Task: estimate the HSE06 result for HgNa2Br2I2 [P1] (same cell size and shape as Ag2HgBr2I2) (remark: without LO-TO splitting).
Answer: maximum zone-center phonon frequency (no LO-TO splitting) 170 cm⁻¹

Task: estimate the PBEsol result for Zn3HgMgTe5 [R3m].
Answer: cell volume per atom 30.3 Å^3/atom

Q: What does LDA give for InZnF5 [C2/c]?
A: The orientationally averaged effective hole mass (harmonic average) is 1.893 m0.

Task: estimate the r2SCAN result for AgYLaSc [P4mm] (remark: doubtful: it relaxed to a cell whose proportions differ from the given one's by over 8%).
Answer: in-plane ρ0 × λ (⊥ c) 9.254 10⁻¹⁶ Ω m² and product of resistivity and electron mean free path along the c direction 18.15 10⁻¹⁶ Ω m²

Task: estimate the HISS+SOC result for Cs2CaCd2S4 [C2/m].
Answer: theoretical Eg^dir 3.459 eV

Q: What does mBEEF give for Ti6RuTe2 [P-62m]?
A: The heat of formation is -0.50 eV/atom.

Task: estimate the PET-OMat-S (machine-learned potential) result for TlAgK2I4 [P2/m].
Answer: min. optical phonon freq. at Γ (imag. as negative) -36.18 cm⁻¹

Q: What does r2SCAN give for full-Heusler AuBa2Sb?
A: The cell volume per atom is 35.3 Å^3/atom.

Task: estimate the rVV10 result for As2OSeS [P1] ((010) plane strained biaxially by -0.8%).
Answer: min. optical phonon freq. at Γ (imag. as negative) 45.17 cm⁻¹

Q: What does PBEsol give for NiRb2O2 [I4/mmm]?
A: The max. Γ phonon freq. (computed cell) is 836.2 cm⁻¹ and the highest spin magnetic moment among all atomic sites is 1.209 μB.

Task: estimate the HSE06 result for MgPb3S4 [C2/m].
Answer: theoretical Eg^dir 1.793 eV

Task: estimate the PBEsol result for Al3In2PAs4 [I-4m2] ([001]–[100] shear strain: +3.6%).
Answer: min. optical phonon freq. at Γ (imag. as negative) 46.50 cm⁻¹

Q: What does HISS give for In2Bi2S [R-3m]?
A: The cell volume per atom is 27.3 Å^3/atom.

Task: estimate the r2SCAN result for Zr3Sc3Ru2Pd4 [I4/mmm] (+1.6% biaxial strain in the (110) plane).
Answer: D(E) averaged from about 0.4 eV below to about 0.4 eV above EF 0.644 states/eV per atom and average in-plane stress (σxx + σyy)/2 (tensile > 0) 3.729 GPa

Q: What does r2SCAN give for Mg3Sr3Ca4Ba2 [C2/m]?
A: The D(E) averaged from about 0.4 eV below to about 0.4 eV above EF is 1.034 states/eV per atom, the max. Γ phonon freq. (computed cell) is 179.7 cm⁻¹ and the formation energy referenced to the P4/mmm phases of Ba2SrMg and Ca2SrMg is 11.05 meV/atom.

Q: What does PBEsol+D3(BJ) give for Zn2CdMgSe4 [I-42m] (remark: doubtful: it includes the strain energy of another functional's geometry)?
A: The heat of formation is -0.69 eV/atom.

Task: estimate the PBEsol result for SrBi2S6 [P-31m] (+2% uniaxial strain along [1-100], other dimensions held).
Answer: D(E) averaged from about 0.2 eV below to about 0.2 eV above EF 0.437 states/eV per atom, strain-induced change in total energy 2.139 meV/atom and uniaxial stress (tension positive) 1.254 GPa

Task: estimate the HSE06 result for CsRbInGaO4 [I-4] (remark: doubtful: it includes the strain energy of another functional's geometry).
Answer: formation energy referenced to the I-4 phases of CsRbGa2O4 and CsRbIn2O4 4.855 meV/atom

Q: What does r2SCAN give for beta-Y2Si2O7 [C2/m] (+0.75% biaxial strain in the (100) plane)?
A: The theoretical band gap is 5.45 eV.

Q: What does r²SCAN-L give for Pd3S2 [R32]?
A: The heat of formation is -0.26 eV/atom.

Task: estimate the PET-OMAD-S+D3(BJ) (machine-learned potential) result for rhombohedral tungsten disulfide (remark: without LO-TO splitting).
Answer: maximum zone-center phonon frequency (no LO-TO splitting) 432 cm⁻¹
As measured, WS2 (P63/mmc) has a highest zone-centre phonon of 438 cm⁻¹ (at 300 K, by infrared reflectance, on a pressed pellet).

Q: What does PET-MAD-S 1.6 (machine-learned potential) give for InCu5 [R32]?
A: The heat of formation is 0.04 eV/atom.

Task: estimate the PBEsol result for Ta3In [P4/mmm] (-2.4% biaxial strain in the (100) plane).
Answer: min. optical phonon freq. at Γ (imag. as negative) 109.3 cm⁻¹

Q: What does r2SCAN give for Al3P2As [P3m1] ((0001) plane strained biaxially by +2.25%)?
A: The strain-induced change in total energy is 12.46 meV/atom and the average in-plane stress (σxx + σyy)/2 (tensile > 0) is 4.050 GPa.

Q: What does r2SCAN give for ZnPbSe2 [P63mc]?
A: The electron effective mass is 1.05 m0.

Task: estimate the HSE06 result for Sc2N [P63mc] ((11-20) plane strained biaxially by +3.6%).
Answer: theoretical band gap 0.00 eV

Task: estimate the r2SCAN result for MnGaAl2 [I4/mmm].
Answer: D(E) averaged from about 0.2 eV below to about 0.2 eV above EF 0.388 states/eV per atom, mean magnitude of the group velocity on the Fermi surface 4.797 10⁵ m/s, spin polarisation near the Fermi level 1.57 % and highest spin magnetic moment among all atomic sites 2.878 μB

Task: estimate the PBEsol result for AgV4GaC2 [P-6m2].
Answer: D(E) averaged from about 0.2 eV below to about 0.2 eV above EF 0.507 states/eV per atom, polycrystalline shear modulus in the Voigt-Reuss-Hill approximation 103.8 GPa, Hill Young's modulus EH 262.1 GPa, elastic stiffness constant C11 355.8 GPa, elastic stiffness constant C12 95.07 GPa and elastic stiffness constant C13 109.2 GPa

Task: estimate the r²SCAN+D3(BJ)-ATM result for SnZrBr8 [P2].
Answer: cell volume per atom 32.8 Å^3/atom

Q: What does SevenNet-0 (machine-learned potential) give for NiTi2B2 [Cmmm]?
A: The polycrystalline shear modulus in the Voigt-Reuss-Hill approximation is 93.27 GPa, the Hill Young's modulus EH is 247.9 GPa, the Poisson's ratio (Voigt–Reuss–Hill average) is 0.329, the longitudinal sound velocity vl (polycrystalline) is 8.127 km/s, the polycrystalline transverse sound velocity is 4.105 km/s and the Debye temperature (elastic) is 624.5 K.

Task: estimate the PBEsol result for AlInB2P4 [Pm].
Answer: min. optical phonon freq. at Γ (imag. as negative) 39.62 cm⁻¹

Q: What does PBEsol give for Al2Cd4AsPN8 [Pm]?
A: The polycrystalline shear modulus in the Voigt-Reuss-Hill approximation is 70.57 GPa, the Hill Young's modulus EH is 184.9 GPa, the max. Γ phonon freq. (computed cell) is 918.5 cm⁻¹, the formation energy referenced to the Pmn21 phases of Cd2AlPN4 and Cd2AlAsN4 is 4.324 meV/atom, the Poisson's ratio (Voigt–Reuss–Hill average) is 0.310 and the longitudinal sound velocity vl (polycrystalline) is 6.508 km/s.